HSE06 run on BaCu₂O₂ (space group I4₁/amd) finished: highest vibration at Γ, without the longitudinal shift, in HSE06 = 607 cm⁻¹, strength of the strongest infrared line in HSE06 = 539 km/mol per formula unit, strength per volume of all the infrared lines in HSE06 = 20.68 km/mol per Å³, share of the strongest infrared line in the strength of all, in HSE06 = 31 %
HSE06 run on orthorhombic perovskite GdGaO₃ finished: highest vibration at Γ, without the longitudinal shift, in HSE06 = 685 cm⁻¹, scattering efficiency of the strongest Raman line above 50 cm⁻¹ in HSE06 = 19.3 10⁻⁹ per cm and steradian, scattering efficiency of all the Raman lines above 50 cm⁻¹, longitudinal ones aside, in HSE06 = 146.7 10⁻⁹ per cm and steradian, share of the strongest Raman line in the spectrum's area, in HSE06 = 13 %
HSE06 run on 15R-ZnS finished: highest vibration at Γ, without the longitudinal shift, in HSE06 = 341 cm⁻¹, strength of the strongest infrared line in HSE06 = 342 km/mol per formula unit, strength per volume of all the infrared lines in HSE06 = 13.83 km/mol per Å³, share of the strongest infrared line in the strength of all, in HSE06 = 62 %, frequency of the strongest infrared line in HSE06 = 272 cm⁻¹ [experiment: ZnS (F-43m): highest zone-centre phonon 278 cm⁻¹ (at 16 K, by Raman scattering)]
HSE06 run on Cs2KCuF6 (space group Fm-3m) finished: highest vibration at Γ, without the longitudinal shift, in HSE06 = 492 cm⁻¹, strength of the strongest infrared line in HSE06 = 1081 km/mol per formula unit, strength per volume of all the infrared lines in HSE06 = 9.25 km/mol per Å³, share of the strongest infrared line in the strength of all, in HSE06 = 64 %, frequency of the strongest infrared line in HSE06 = 456 cm⁻¹